- Bi3AsSe6, sheet: PBE0@PBE (remark: doubtful) ionization potential 6.5 eV
- Sb2FeGaO6 [R3]: PBE largest spin moment on one atom 4.117 μB
- Ge2SSe [Pmn21]: r2SCAN0 calculated smallest direct gap 2.602 eV [experiment: Ge2SSe (alloy, Pnma): smallest direct gap 1.38 eV (polarised absorption and photoreflectance)]
- SnGeScSb3Te8 [Pm]: PET-OMat-S (machine-learned potential) (remark: without LO-TO splitting) top optical phonon 211 cm⁻¹
- NiPdZn2 [#47]: r2SCAN volume 13 Å³ per atom
- CdS3Zn2 [#156], +0.8% biaxial strain parallel to (0001): PBE hole mass (harmonic mean over directions) 0.470 m_e
- 1T-hafnium diselenide [#164], +1.5% biaxial strain parallel to (0001), zero out-of-plane strain: PBE+D3(BJ) (remark: without LO-TO splitting) top optical phonon 213 cm⁻¹
- MoS2Te2W, sheet, +4.8% in-plane biaxial strain: PBE density of states within about 0.2 eV of the Fermi level 0.321 states/eV per atom, energy relative to the unstrained cell 54.23 meV/atom, mean in-plane stress, positive in tension 4.829 N/m
- S2Se3TeZn6 [#156]: PET-OMAD-S+D3(BJ) (machine-learned potential) elastic constant C44 24.50 GPa, Poisson's ratio (Hill average) 0.318, longitudinal speed of sound in a polycrystal 4.470 km/s, transverse speed of sound in a polycrystal 2.307 km/s, elastic Debye temperature 276.7 K
- Al3C3Y [#194]: PET-OMAD-S (machine-learned potential) volume 12 Å³ per atom
- MoS2Se6W3, sheet, +1% in-plane biaxial strain: GFN1-xTB (tight binding) mean electron mass 0.48 electron masses
- Pt3Hg3Ga2 [Pmm2]: PBE (remark: doubtful: it includes the strain energy of another functional's geometry) energy of formation -0.1 eV per atom
- Ba2CaSi6 [#164]: PBEsol energy of formation -0.4 eV per atom
- CaLuNa3Se4 [#215]: PBE calculated band gap 2.3 eV
- rock-salt AlAs [Fm-3m]: PBEsol density of states within about 0.2 eV of the Fermi level 0.393 states/eV per atom, mean Fermi velocity 7.567 10⁵ m/s
- ferroelectric lithium tantalate [#161], -1% biaxial strain parallel to (0001): PET-MAD-S 1.6 (machine-learned potential) volume 10 Å³ per atom [experiment: unstrained LiTaO3 (R3c): volume 10.56 Å³/atom (diffraction)]
- CuGa2InO4 [#187], +0.8% biaxial strain parallel to (10-10): PBE volume 13 Å³ per atom
- SSe2Sn3 [#65], strained +3.6% in shear between [100] and [001]: SevenNet-l3i5 (machine-learned potential) energy relative to the unstrained cell 1.333 meV/atom, shear stress 0.444 GPa
- W3Ag [Cmmm]: PBEsol density of states within about 0.2 eV of the Fermi level 0.608 states/eV per atom, mean Fermi velocity 5.416 10⁵ m/s
- Al2GaIn2N5 [#8]: HSE06@PBE calculated band gap 2.1 eV
- tin monosulfide [#62]: PBEsol longest distance from S to its first shell of neighbours 2.677 Å
- trigonal selenium [#154], -1% biaxial strain parallel to (0001): r2SCAN+rVV10 volume 26 Å³ per atom [experiment: unstrained Se (P3121): volume 27.26 Å³/atom (diffraction)]
- Au3Ni3Sn2 [#38]: MACE-MPA-0 (machine-learned potential) energy of formation 0.0 eV per atom
- AlInN4Sc2 [#115], +0.75% biaxial strain parallel to (001): PBEsol lowest optical phonon at the zone centre (negative if imaginary) 104.9 cm⁻¹, mean electronic relative permittivity 6.524, long-wavelength refractive index (mean over directions) 2.554
- MoReSe4 [#187], external pressure of 2 GPa: r2SCAN+rVV10 density of states within about 0.2 eV of the Fermi level 0.493 states/eV per atom
- lithium gallate [#65]: SevenNet-l3i5 (machine-learned potential) (remark: without LO-TO splitting) top optical phonon 627 cm⁻¹
- AsMgNa [#129], ε_[100] = -1%, uniaxial: HSE06 calculated band gap 1.8 eV
- zinc-blende Si0.5Ge0.5 [#216], external pressure of 6 GPa: Tersoff (force field) (remark: without LO-TO splitting) top optical phonon 483 cm⁻¹ [experiment: Si0.5Ge0.5 (diamond-type random alloy, Fd-3m): highest zone-centre phonon 490 cm⁻¹ (film, 300 K, Raman scattering)]
- Cl6Cs2PbSn [#123]: HSE06@PBE calculated band gap 2.0 eV
- GaAl7N8 [Cm], at 5 GPa: PBEsol lattice constant a 11.29 Å, lattice constant b 3.099 Å, lattice constant c 10.73 Å, density 3.725 g/cm³, mean distance to the nearest neighbour 1.879 Å, shortest distance from Al to its first shell of neighbours 1.869 Å
- tantalum phosphide [#109], strained +2.25% in shear between [100] and [001]: PBE lowest optical phonon at the zone centre (negative if imaginary) 139.2 cm⁻¹
- titanium dioxide [#227], external pressure of 3 GPa: MS2 mean electron mass 0.97 electron masses [experiment: TiO2 (anatase, I41/amd) at ambient pressure: electron mass 1 m_e (smallest effective mass, slightly oxygen-deficient)]